Simulation summary

formula, space group, method, remark, E_form [eV per atom], expt.
D022 TaAl3, I4/mmm, rSCAN, -, -0.37, "formation enthalpy -95.3 kJ/mol (298 K, Knudsen effusion mass spectrometry)"
Cu5Au, C2/m, PET-MAD-S 1.6 (machine-learned potential), -, -0.01, -
InAl3Sb2P2, P3m1, LDA, -, -0.27, -
BaSbAs, P3m1, r²SCAN+D3(BJ), -, -0.86, -
Ca2YS3, P-3m1, HSE06, doubtful: it includes the strain energy of another functional's geometry, -2.27, -
HfSc3In4, I4/mmm, HSE06, -, -0.42, -
Zn5Se2S2Te, Imm2, r²SCAN, -, -0.82, -
MgHg2Se3, P63mc, PET-MAD-S 1.6 (machine-learned potential), -, -0.65, -
CdPbSSe, P3m1, PET-OMat-S (machine-learned potential), -, -0.50, -
In5GaP6, P3m1, r²SCAN, -, -0.37, -
MnFe2ZnN, P4/mmm, r²SCAN, -, -0.17, -
Mg3ScAg4, P4/mmm, GGA-PBEsol, -, -0.26, -
HgTlAlSeTe3, P1, AM05, -, -0.27, -
SrCaAu2Sn2, P-3m1, r²SCAN+D3(BJ)-ATM+SOC, -, -0.81, -
Ag4Si, Cmmm, PET-MAD-S 1.6 (machine-learned potential), -, 0.17, -
Ti2VPt, P4/mmm, LDA, -, -0.55, -
ZrRuZn2, P4/mmm, r²SCAN, -, -0.28, -
Mg3HgZn2Te6, P3m1, r²SCAN, -, -0.73, -
NaLiMg2B2N4, C222, SevenNet-0 (machine-learned potential), -, -0.87, -
AuCu, Pm-3m, OFR2, doubtful: it includes the strain energy of another functional's geometry, -0.04, "AuCu (P4/mmm): formation enthalpy -18 kJ/mol, or -0.0932 eV per atom (at 320 K, by liquid tin solution calorimetry)"
Sn3TeSe5, R3, r²SCAN+D3(BJ), -, -0.38, -
CsKRb2Br4F4, Amm2, GAM, doubtful: it includes the strain energy of another functional's geometry, -1.86, -
Rb4HFBr2, P2/m, GGA-PBEsol, -, -1.60, -
NaRa2O6I, Fm-3m, GGA-PBEsol, -, -1.87, -